First-principles data

| Crystal | Symmetry | Case | measured | Method | Remark | Work function [eV] |
|---|---|---|---|---|---|---|
| monoclinic Co₂Al₅ | C2/m | (100) facet, 11.1 Å thick | - | LDA | - | 4.4 |
| dimagnesium silicide | - | thin film exposing the (111) face, thickness ~15 Å, Pb replacing the outermost Mg atoms | - | PBEsol | - | 3.4 |
| Au | Im-3m | (111) surface, 3.7 Å film | Au (fcc, Fm-3m): work function 5.49 eV ((111) face, 78 K, STS dz/dV) | PBE+D3 | doubtful | 5.1 |
| orthorhombic AgCuAl₂ | Imm2 | (100) facet, 4.4 Å thick | - | PBE | - | 4.4 |
| cubic MoNiSi | F4̄3m | (110) facet, 7.9 Å thick | - | r2SCAN | doubtful | 4.8 |
| TiAl₂ | - | thin film exposing the (010) face, thickness ~12 Å, Ir replacing the outermost Al atoms | - | PBEsol | - | 4.2 |
| rock salt yttrium monoarsenide | - | (001) facet, 11.7 Å thick | - | PBE | - | 3.9 |
| rutile vanadium(IV) oxide | - | (100) facet, 6.9 Å thick | VO2 (P21/c): work function 4.81 eV | LDA | doubtful | 6.0 |
| AlB2-type scandium diboride | P6/mmm | (112̄0) facet, 7.8 Å thick | work function 5 eV (single crystal, (11-20) face, synchrotron X-ray photoemission) | PBEsol | - | 3.8 |
| Li | - | (110) film, about 10 Å thick, with Ag for the outermost Li | - | r2SCAN | - | 3.8 |
| monoclinic nickel trialuminide | C2/m | (010) facet, 5.6 Å thick | - | PBEsol | - | 4.4 |
| tetragonal Zr₂Ni | I4/mcm | (101) facet, 6.0 Å thick | - | PBE | - | 3.6 |